DFT results

Task: estimate the PBEsol result for AlB2-type YB₂.
Answer: bulk resistivity at room temperature 12.9 uOhm cm
Experimentally, it has a resistivity of 39 μΩ cm (300 K).

Task: estimate the PBEsol result for rock salt InTe (2 GPa).
Answer: bulk resistivity at room temperature 14.5 uOhm cm

Task: estimate the PBEsol result for hexagonal ReB₂ (space group P6₃/mmc) (8 GPa).
Answer: bulk resistivity at room temperature 5.3 uOhm cm

Q: What does PBEsol give for Pt₂Ga₃ (space group P-3m1) (constrained to the Pt₂Al₃ lattice)?
A: The bulk resistivity at room temperature is 15.2 uOhm cm.